## orthorhombic KCu2NbSe4 (space group Ama2)
HSE06 with spin-orbit coupling results
spin splitting at the bottom of the conduction band with the HSE06 hybrid functional: 1 meV
Eg (HSE06+SOC): 2.26 eV
spin splitting at the top of the valence band with the HSE06 hybrid functional: 0.000 meV
linear spin-splitting coefficient at the valence band maximum (HSE06): 0.04 eV Å
offset of the smallest direct gap above the band gap from the HSE06 hybrid functional with spin-orbit interaction: 0.01 eV
valley splitting energy at the top of the valence band with the HSE06 hybrid functional: 0.000 meV

## β-cadmium diphosphide
HSE06 with spin-orbit coupling results
spin splitting at the bottom of the conduction band with the HSE06 hybrid functional: 2 meV
Eg (HSE06+SOC): 2.12 eV
spin splitting at the top of the valence band with the HSE06 hybrid functional: 27 meV
offset of the smallest direct gap above the band gap from the HSE06 hybrid functional with spin-orbit interaction: 0.19 eV
valley splitting energy at the top of the valence band with the HSE06 hybrid functional: 27 meV
experimental value: band gap 2.02 eV (single crystal, 293 K)

## orthorhombic potassium monophosphide (space group P2_12_12_1)
HSE06 with spin-orbit coupling results
spin splitting at the bottom of the conduction band with the HSE06 hybrid functional: 0.000 meV
Eg (HSE06+SOC): 1.82 eV
spin splitting at the top of the valence band with the HSE06 hybrid functional: 0.000 meV
linear spin-splitting coefficient at the valence band maximum (HSE06): 0.03 eV Å
HSE06 k-linear spin-splitting coefficient at the CBM: 0.01 eV Å
offset of the smallest direct gap above the band gap from the HSE06 hybrid functional with spin-orbit interaction: 0.00 eV

## RhPSe (space group P213)
HSE06 with spin-orbit coupling results
spin splitting at the bottom of the conduction band with the HSE06 hybrid functional: 49 meV
Eg (HSE06+SOC): 1.81 eV
spin splitting at the top of the valence band with the HSE06 hybrid functional: 40 meV
offset of the smallest direct gap above the band gap from the HSE06 hybrid functional with spin-orbit interaction: 0.32 eV
valley splitting energy at the top of the valence band with the HSE06 hybrid functional: 0.000 meV

## rhombohedral Ga3O3(AsO4) (space group R3m)
HSE06 with spin-orbit coupling results
spin splitting at the bottom of the conduction band with the HSE06 hybrid functional: 0.000 meV
Eg (HSE06+SOC): 4.67 eV
spin splitting at the top of the valence band with the HSE06 hybrid functional: 0.000 meV
linear spin-splitting coefficient at the valence band maximum (HSE06): 0.0064 eV Å
HSE06 k-linear spin-splitting coefficient at the CBM: 0.01 eV Å
offset of the smallest direct gap above the band gap from the HSE06 hybrid functional with spin-orbit interaction: 0.07 eV